First-principles data

Task: estimate the GGA-PBE result for ZrRuN2 (space group R-3m) (remark: without LO-TO splitting).
Answer: top optical phonon 571 cm⁻¹

Q: What does MACE-MPA-0 (machine-learned potential) give for zinc(II) selenide ((001)-plane biaxial strain: -1.5%) (remark: without LO-TO splitting)?
A: The top optical phonon is 198 cm⁻¹.
Experimentally, unstrained ZnSe (zinc blende, F-43m) has a highest zone-centre phonon of 205 cm⁻¹ (powder, 300 K, Raman scattering).

Q: What does DFT-LDA give for AlInSb2 (space group P-4m2) (remark: without LO-TO splitting)?
A: The top optical phonon is 313 cm⁻¹.

Q: What does MACE-MPA-0 (machine-learned potential) give for WC-type chromium monocarbide (space group P-6m2, hexagonal) ((0001)-plane biaxial strain: -1%) (remark: without LO-TO splitting)?
A: The top optical phonon is 426 cm⁻¹.

Task: estimate the GGA-PBEsol result for tetragonal AgPtZr2 (space group P4/mmm, tetragonal) (remark: without LO-TO splitting).
Answer: top optical phonon 200 cm⁻¹

Q: What does MACE-MPA-0 (machine-learned potential) give for tetragonal KLi2PS4 (space group I-42m, tetragonal) (remark: without LO-TO splitting)?
A: The top optical phonon is 499 cm⁻¹.

Q: What does GGA-PBEsol give for monoclinic GeSi7 (space group Cm, monoclinic) (remark: without LO-TO splitting)?
A: The top optical phonon is 501 cm⁻¹.

Q: What does rSCAN give for cubic yttrium monosulphide (space group Fm-3m, cubic) (same cell size and shape as YSe) (remark: without LO-TO splitting)?
A: The top optical phonon is 223 cm⁻¹.

Task: estimate the MACE-MPA-0 (machine-learned potential) result for hexagonal Co2GePt2Ti (space group P-6m2, hexagonal) (remark: without LO-TO splitting).
Answer: top optical phonon 239 cm⁻¹

Task: estimate the PET-MAD-S 1.6 (machine-learned potential) result for monoclinic GaN4Sc3 (space group Pm, monoclinic) (same cell size and shape as In3GaN4) (remark: without LO-TO splitting).
Answer: top optical phonon 605 cm⁻¹

Q: What does r²SCAN give for ScTlSe2 (space group R-3m) (remark: without LO-TO splitting)?
A: The top optical phonon is 265 cm⁻¹.

Q: What does PET-OMat-S (machine-learned potential) give for tetragonal tribasic sodium phosphate (space group I-42m, tetragonal) (same cell size and shape as Na3VO4) (remark: without LO-TO splitting)?
A: The top optical phonon is 922 cm⁻¹.

Task: estimate the rev-vdW-DF2 result for rhombohedral InO3P (space group R3m, rhombohedral) (remark: without LO-TO splitting).
Answer: top optical phonon 983 cm⁻¹

Q: What does PET-OMAD-S+D3(BJ) (machine-learned potential) give for trigonal Cd5MgSe6 (space group P3m1, trigonal) (remark: without LO-TO splitting)?
A: The top optical phonon is 301 cm⁻¹.

Q: What does GGA-PBE give for cubic Mg3S4Zn (space group Pm-3m, cubic) ((001)-plane biaxial strain: -0.75%) (remark: without LO-TO splitting)?
A: The top optical phonon is 318 cm⁻¹.

Task: estimate the vdW-DF result for CaF2 (space group Pnma) (remark: without LO-TO splitting).
Answer: top optical phonon 411 cm⁻¹
When CaF2 (fluorite, Fm-3m) is measured, the highest zone-centre phonon is 323 cm⁻¹ (single crystal, 300 K, Raman spectroscopy).